First-principles data

Mn substituting for Cu in CoAg2Cu (Pmm2) (25% Mn) was studied in HSE06, where its largest single-site spin moment (m_max) equals 4.499 Bohr magnetons.

Within r2SCAN, triclinic TlCr5Se8 (P-1) is found to have a largest single-site spin moment (m_max) of 3.070 Bohr magnetons.

Within r2SCAN, orthorhombic perovskite SmScO3 is found to have a largest single-site spin moment (m_max) of 4.848 Bohr magnetons.

A 2D form of monoclinic PtV2Se6 (C2/m) (2 ML) was studied in HISS, where its largest single-site spin moment (m_max) equals 1.718 Bohr magnetons.

Within HSE06, C incorporated on the O sublattice (C_O) (site 1 of 2) in orthorhombic SrZrO3 (Pnma) (1 out of 24) (remark: doubtful: two programs disagree under PBEsol) is found to have a largest single-site spin moment (m_max) of 1.168 Bohr magnetons.

spinel GeCu2O4 was studied in GAM, where its largest single-site spin moment (m_max) equals 0.509 Bohr magnetons. Measurements on GeCu2O4 (I41/amd) find an ordered moment of 0.89 μB (for Cu, 2 K, neutron powder diffraction).

Within HSE06, C incorporated on the O sublattice (C_O) in rhombohedral MgLa2GeO6 (R-3) (16.7% C-doped) (remark: doubtful) is found to have a largest single-site spin moment (m_max) of 1.051 Bohr magnetons.

Within WC, monoclinic LiFeAl2O6 (C2/m) (remark: not the ground state) is found to have a largest single-site spin moment (m_max) of 2.332 Bohr magnetons.

Within WC, orthorhombic NiGa2O4 (Imma) (remark: not the ground state) is found to have a largest single-site spin moment (m_max) of 1.556 Bohr magnetons.

Within HSE03, the (101) facet of tetragonal BaGd2PdO5 (P4/mbm) (film thickness 8.7 Å) is found to have a largest single-site spin moment (m_max) of 6.846 Bohr magnetons.

Within r2SCAN, the (001) surface of α-Cu3V2O8 (P-1) (6.1 Å film) is found to have a largest single-site spin moment (m_max) of 0.660 Bohr magnetons.

Within r2SCAN, Cd substituting for Mn in Sr3MnN3 (Cmcm) (1 in 4) is found to have a largest single-site spin moment (m_max) of 1.474 Bohr magnetons.

rhombohedral AcCuF6 (R-3m) was studied in vdW-DF2, where its largest single-site spin moment (m_max) equals 1.099 Bohr magnetons.

Within PBEsol, cubic Rb3MoSe4 (I-43m) is found to have a largest single-site spin moment (m_max) of 0.609 Bohr magnetons.

Mg2Co3CuO8 (R3m) was studied in r2SCAN, where its largest single-site spin moment (m_max) equals 0.570 Bohr magnetons.

orthorhombic Rb2RhCo2S4 (Fmmm) was studied in HISS, where its largest single-site spin moment (m_max) equals 1.089 Bohr magnetons.

Within PBEsol, monoclinic YTiSi2O7 (C2) is found to have a largest single-site spin moment (m_max) of 0.731 Bohr magnetons.

N incorporated on the O sublattice (N_O) (4-fold site) in rhombohedral In6WO12 (R-3) (4.17% N-doped) was studied in PBE0@PBE (remark: doubtful: differences from other cells or methods may come from unequal k-meshes, smearings or other settings), where its largest single-site spin moment (m_max) equals 0.286 Bohr magnetons.

monoclinic MnSe2O5 (C2/c) was studied in optPBE-vdW, where its largest single-site spin moment (m_max) equals 4.488 Bohr magnetons.

The (010) surface of SrCuCo2F8 (Cmmm) (10.8 Å film) was studied in LDA (VWN), where its largest single-site spin moment (m_max) equals 2.659 Bohr magnetons.

α-NiMoO4 was studied in r2SCAN+rVV10, where its largest single-site spin moment (m_max) equals 1.654 Bohr magnetons. When it is measured, the ordered moment is 1.45 μB (for Ni, 1.5 K, neutron powder diffraction).

A neutral vacancy on the N sublattice (V_N) in orthorhombic C3N (Cmmm) (32 atoms/cell) was studied in HSE06+D3(BJ) (remark: doubtful: differences from other cells or methods may come from unequal k-meshes, smearings or other settings), where its largest single-site spin moment (m_max) equals 1.953 Bohr magnetons.

The (110) facet of cubic TiMnCoGe (F-43m) (film thickness 4.1 Å) was studied in r2SCAN (remark: doubtful), where its largest single-site spin moment (m_max) equals 3.362 Bohr magnetons.

Within HSEsol, orthorhombic Fe2Pt3Ni3 (F222) is found to have a largest single-site spin moment (m_max) of 3.652 Bohr magnetons.